- double perovskite Lu2NiMnO6: r²SCAN+U computed minimum direct band gap 2.34 eV, computed Eg (with SOC) 2.15 eV; vs measured: band gap 1.56 eV (UV-visible absorption)
- monoclinic LaCuSe2 (space group P21/c): HSE06 hybrid DFT computed minimum direct band gap 1.72 eV
- monoclinic Mg4ZnO5 (space group C2/m): HSE06 hybrid DFT computed minimum direct band gap 5.61 eV
- orthorhombic potassium perbromate (space group Pnma): HSE06 hybrid DFT computed minimum direct band gap 5.93 eV, ρ 2.90 g/cm^3, energy relative to competing phases 313 meV/atom
- cooperite (platinum monosulfide): HSE06 hybrid DFT computed minimum direct band gap 1.76 eV; vs measured: optical gap 0.8 eV (tetragonal, B17, polycrystal)
- Li5NbO5 (space group P-1): HSE06 hybrid DFT computed minimum direct band gap 5.59 eV, ρ 3.20 g/cm^3, energy relative to competing phases 5 meV/atom
- triclinic CuC2NH5I (space group P-1): HSE06+D3 computed minimum direct band gap 3.73 eV, ρ 3.47 g/cm^3, energy relative to competing phases 158 meV/atom
- tetragonal CaCeV2O8 (space group I-4m2): HSE06 hybrid DFT computed minimum direct band gap 3.30 eV, computed Eg (with SOC) 3.18 eV
- monoclinic CsAgCl4 (space group C2/c): HSE06 hybrid DFT computed minimum direct band gap 2.19 eV
- monoclinic MgNiSi2O6 (space group C2/c): r²SCAN+U computed minimum direct band gap 4.66 eV
- cubic Zn4B6O13 (space group I-43m): HSE06 hybrid DFT computed minimum direct band gap 5.66 eV; vs measured: band gap 5.82 eV (powder, absorption spectroscopy)
- tetragonal GdAuTe2 (space group P-421m): HSE06 hybrid DFT computed minimum direct band gap 0.90 eV, computed Eg (with SOC) 0.73 eV